Calculated properties

monoclinic Cu₂IrO₃ [C2/m, #12] by r2SCAN → largest atomic moment 0.72 μB, magnetisation 0.16 T, size of the spin polarisation at Fermi level 88 %, lead of parallel spins over the best other order 18 meV per magnetic atom
monoclinic AgCoCrF₆ [Pc, #7] by r²SCAN+U → largest atomic moment 2.65 μB, magnetisation 0.60 T, lead of parallel spins over the best other order 2 meV per magnetic atom
orthorhombic MnCrIr₂O₅F₃ [Pmn2₁, #31] by r²SCAN+U → largest atomic moment 4.24 μB, magnetisation 0.00 T, size of the spin polarisation at Fermi level 0.0 %, lead of parallel spins over the best other order -5 meV per magnetic atom
tetragonal ScNi₂B₂ [I4/mmm, #139] by r2SCAN (remark: the magnetic order is undecided) → largest atomic moment 0.12 μB, magnetisation 0.07 T, size of the spin polarisation at Fermi level 13 %, lead of parallel spins over the best other order 1 meV per magnetic atom
triclinic Mn₃CrO₈ [P1, #1] by r2SCAN (remark: the magnetic order is undecided) → largest atomic moment 2.54 μB, magnetisation 0.00 T, lead of parallel spins over the best other order -25 meV per magnetic atom
tetragonal V₂OBr₂ [I4/mmm, #139] by r²SCAN+rVV10 → largest atomic moment 1.96 μB, magnetisation 0.00 T, lead of parallel spins over the best other order -350 meV per magnetic atom
hexagonal strontium manganese trioxide (SrMnO₃) [P6₃/mmc, #194] by r2SCAN → largest atomic moment 2.37 μB, magnetisation 0.00 T, lead of parallel spins over the best other order -171 meV per magnetic atom; vs measured: SrMnO3 (Pm-3m): ordered moment 2.6 μB (for Mn, 77 K, neutron diffraction)
orthorhombic Ni₂F₇ [Imma, #74] by r²SCAN+U → largest atomic moment 1.27 μB, magnetisation 0.11 T, size of the spin polarisation at Fermi level 100 %
EuAlF5 [C2/c] by PBE → largest atomic moment 6.71 μB, magnetisation 0.76 T, lead of parallel spins over the best other order 0.0 meV per magnetic atom
rhombohedral LaYNi₂O₆ [R3, #146] by r²SCAN+U → largest atomic moment 1.44 μB, magnetisation 0.21 T, lead of parallel spins over the best other order 35 meV per magnetic atom
tetragonal Cs₃CrF₅ [P4/mbm, #127] by r²SCAN+U → largest atomic moment 2.92 μB, magnetisation 0.00 T, lead of parallel spins over the best other order -1 meV per magnetic atom
orthorhombic GdSI [Pmmn, #59] by r²SCAN+rVV10 → largest atomic moment 6.97 μB, magnetisation 0.00 T, lead of parallel spins over the best other order -3 meV per magnetic atom
monoclinic MnV₂O₅ [Cc, #9] by PBE+U → largest atomic moment 4.02 μB, magnetisation 0.00 T, lead of parallel spins over the best other order -1 meV per magnetic atom
rhombohedral Hg₇Mn₃F₂₀ [R-3m, #166] by r²SCAN+U → largest atomic moment 4.30 μB, magnetisation 0.00 T, size of the spin polarisation at Fermi level 0.0 %, lead of parallel spins over the best other order -4 meV per magnetic atom
monoclinic KCrAs₂S₇ [C2, #5] by r2SCAN → largest atomic moment 2.71 μB, magnetisation 0.00 T, lead of parallel spins over the best other order -6 meV per magnetic atom
K2NiF4-type potassium tetrafluorocobaltate(II) by r²SCAN+U → largest atomic moment 2.63 μB, magnetisation 0.00 T, lead of parallel spins over the best other order -36 meV per magnetic atom